Calculated properties

## Au₈Pd (space group I4/mmm, #139)
DFT-PBEsol results
volume: 16.7 Å³ per atom

## Pt₄Sc₅Sn (space group P4/mmm, #123)
AM05 results
remark: doubtful: it includes the strain energy of another functional's geometry
formation energy: -1.04 eV per atom

## CoNbO₆Pb₂ (space group Fm3̄m, #225)
DFT-HSE06 results
density: 9.270 g/cm³
mean distance to the nearest neighbour: 2.096 Å
lattice constant a: 7.800 Å
mean distance from the Pb site to its 12 nearest neighbours: 2.758 Å

## CsTe₅TiU (space group Pmma, #51)
DFT-r2SCAN results
volume: 35.1 Å³ per atom

## GeHf₂O₈Zr (space group I4̄2m, #121)
DFT-PBEsol results
static dielectric constant: 24.5

## Fe7Pt (space group I4/mmm)
SevenNet-0 (machine-learned potential) results
volume: 12.5 Å³ per atom

## Cu4LiAl (space group C2/m), -1% uniaxial strain along [001]
DFT-r2SCAN results
lattice constant a: 8.130 Å
lattice constant b: 3.597 Å
lattice constant c: 5.192 Å
density: 6.645 g/cm³
mean distance to the nearest neighbour: 2.552 Å
shortest distance from Li to its first shell of neighbours: 2.555 Å

## R-niobia, ε_biax = +0.75% in the (100) plane
r2SCAN+rVV10 results
mean electron effective mass: 0.70 electron masses
measured: Nb2O5 (α): electron mass 4 m_e (oxygen-deficient, n-type, Seebeck effect)

## Co₅Fe₃ (space group Cmmm, #65)
MEAM (force field) results
remark: without LO-TO splitting
highest zone-center phonon frequency: 312 cm⁻¹

## Al₃TaTi₂ (space group Cmmm, #65)
PET-OMat-S (machine-learned potential) results
lowest optical phonon at the zone centre (negative if imaginary): 176.5 cm⁻¹

## Ba₃MoN₃ (space group Cmcm, #63)
DFT-HSE06 results
calculated band gap: 0.00 eV

## Al₂GaRu₁₂ (space group I4/m, #87)
rSCAN results
remark: doubtful: it includes the strain energy of another functional's geometry
formation energy: -0.06 eV per atom

## CLu₄SSe (space group Imma, #74)
MS-B86bl results
density of states within about 0.4 eV of the Fermi level: 0.426 states/eV per atom

## Ag₅FI₄ (space group I4/mmm, #139)
GFN1-xTB (tight binding) results
calculated smallest direct gap: 1.653 eV

## S₆Se₂Sn₃Ti (space group R3̄m, #166)
r2SCAN+rVV10 results
volume: 23.3 Å³ per atom

## ErIrSi₃ (space group I4mm, #107), uniaxial [001] strain of +1.6%
DFT-PBEsol results
volume: 16.8 Å³ per atom

## Cu₃Ni₂Pd₄Sn₃ (space group P3m1, #156), at the lattice parameters of Ni₂Ag₄Cu₃Sn₃
DFT-PBEsol results
density of states within about 0.4 eV of the Fermi level: 0.554 states/eV per atom

## Nb2SnReSe8 (space group Cm), +2.25% uniaxial strain along [010]
PBEsol+DMFT results
largest lasting moment of a d shell in the paramagnet: 0.168 μB
largest instantaneous moment of a d shell: 1.707 μB
mass enhancement of the quasiparticles: 1.094

## HgNaPS₄ (space group I4̄, #82)
PET-MAD-S 1.6+D3(BJ) (machine-learned potential) results
remark: without LO-TO splitting
highest zone-center phonon frequency: 534 cm⁻¹

## Cl₂Cs₃ORb (space group Immm, #71)
DFT-HSE06 results
calculated band gap: 1.73 eV

## C₁₄H₈Se₂ (space group P2₁/c, #14)
rVV10 results
volume: 11.5 Å³ per atom
measured: volume 12.07 Å³/atom (298 K, diffraction)

## Ga₂Hf₃Ni₄Sb₂Zr (space group C2, #5), uniaxial [001] strain of -2.4%
SevenNet-0 (machine-learned potential) results
energy relative to the unstrained cell: 4.709 meV/atom
uniaxial stress, positive in tension: -3.499 GPa

## NbP₂Si₂Ta (space group Pm, #6)
DFT-PBEsol results
remark: doubtful: the cell's symmetry or starting geometry may have kept it from a lower structure
formation energy: -0.42 eV per atom

## silicon(IV) oxide (SiO₂) (space group I4₁/amd, #141), uniaxial [100] strain of -0.5%
DFT-PBEsol results
volume: 20.1 Å³ per atom
measured: unstrained SiO2 (P3221): volume 12.55 Å³/atom (diffraction)